Computed values

Compound; Space group; System; Theory; Calculated bandgap energy [eV]; lab value
orthorhombic CsHg2GaSe4(001); I222, orthorhombic; 9.1 Å thin film; r2SCAN meta-GGA; 2.07; -
tetragonal NiIn3(100); P42/mnm, tetragonal; 16.9 Å thin film; HSE06 hybrid DFT; 0.00; -
WPt3Ni; -; (010) thin film, thickness ≈ 14 Å, indices referred to the ordered cell, Pd substituted for the outermost Pt; GGA-PBEsol; 0.00; -
PtNi2Si3; R3m; -; MS0; 0.00; -
hexagonal ZnTe(11-20); P6422, hexagonal; 11.4 Å thin film; HSE06 hybrid DFT; 1.19; bulk ZnTe (F-43m): band gap 2.39 eV (2 K)
orthorhombic Cu2GeS2Te(100); Imm2, orthorhombic; 7.8 Å thin film; HSE06 hybrid DFT; 1.16; -
trigonal SrLaZn2Si2(11-20); P-3m1, trigonal; 6.3 Å thin film; HSE06 hybrid DFT; 0.00; -
TiCu3; P63/mmc; (0001) surface, 8.3 Å film; HISS; 0.00; -